DFT results

Q: What does GGA-PBEsol give for the neutral Te_Se defect in a sheet of SbInSeTe2 (35-atom supercell)?
A: The theoretical largest Eg near the Fermi energy is 0.432 eV and the theoretical electronic gap between occupied and empty levels is 0.432 eV.

Task: estimate the GGA-PBE result for zinc-blende gallium nitride (F-43m, #216).
Answer: theoretical largest Eg near the Fermi energy 1.545 eV and theoretical electronic gap between occupied and empty levels 1.545 eV
Experiment gives GaN (F-43m) a band gap of 3.3 eV (zincblende, 0 K, direct).

Task: estimate the PBE+D3(BJ) result for the Sn_Al defect (site 2 of 3) in ordered Ga0.5Al1.5O3 (R3, #146) (x_Sn = 16.7%) (remark: doubtful: the moment doesn't fit the electron count, so bands are partly filled on this k-mesh).
Answer: theoretical largest Eg near the Fermi energy 2.442 eV and theoretical electronic gap between occupied and empty levels 0.000 eV
In experiments on Ga0.5Al1.5O3 (alloy, R-3c), the band gap is 7.88 eV (film, XPS energy-loss onset).

Q: What does r2SCAN+D3(BJ) give for the Bi_Se defect (next to 2 Mo and 1 W) in ordered W0.5Mo0.5Se2 (Pmmn, #59) (x_Bi = 6.25%)?
A: The theoretical largest Eg near the Fermi energy is 0.734 eV and the theoretical electronic gap between occupied and empty levels is 0.000 eV.
Experiment gives W0.5Mo0.5Se2 (monolayer, P63/mmc) an optical gap of 1.57 eV (monolayer, 300 K, photoluminescence).

Task: estimate the r²SCAN result for the Bi_Sn defect in SnSi2Ge3 (I-4m2, #119) (site fraction 1/5).
Answer: theoretical largest Eg near the Fermi energy 0.352 eV and theoretical electronic gap between occupied and empty levels 0.000 eV

Task: estimate the GGA-PBE result for the N_C defect (site 4 of 5) in ordered Sn0.2Si0.8C (P3m1, #156) (site fraction 1/15).
Answer: theoretical largest Eg near the Fermi energy 0.465 eV and theoretical electronic gap between occupied and empty levels 0.000 eV

Q: What does GGA-PBE give for Ge5STe4 (Cm)?
A: The theoretical largest Eg near the Fermi energy is 0.560 eV and the theoretical electronic gap between occupied and empty levels is 0.560 eV.

Q: What does GGA-PBE give for a neutral Y interstitial in NaLiY2Se4 (C2/m) (32-atom cell)?
A: The theoretical largest Eg near the Fermi energy is 1.501 eV and the theoretical electronic gap between occupied and empty levels is 0.000 eV.

Task: estimate the mBJ result for B2NP (P3m1).
Answer: theoretical largest Eg near the Fermi energy 1.306 eV and theoretical electronic gap between occupied and empty levels 1.306 eV

Q: What does HSE give for the neutral V_Sn defect in SnGeSeTe (R3m, #160) (28-atom supercell) (remark: doubtful: the step to a band edge, which was taken from another method's bands, may not hold here)?
A: The theoretical largest Eg near the Fermi energy is 0.674 eV and the theoretical electronic gap between occupied and empty levels is 0.488 eV.

Task: estimate the HSE06@PBE result for the neutral Si_Ge defect in SnGeSi4 (P-1, #2) (36-atom supercell).
Answer: theoretical largest Eg near the Fermi energy 0.997 eV and theoretical electronic gap between occupied and empty levels 0.997 eV

Task: estimate the SCAN result for calcite calcium carbonate.
Answer: theoretical largest Eg near the Fermi energy 5.730 eV and theoretical electronic gap between occupied and empty levels 5.730 eV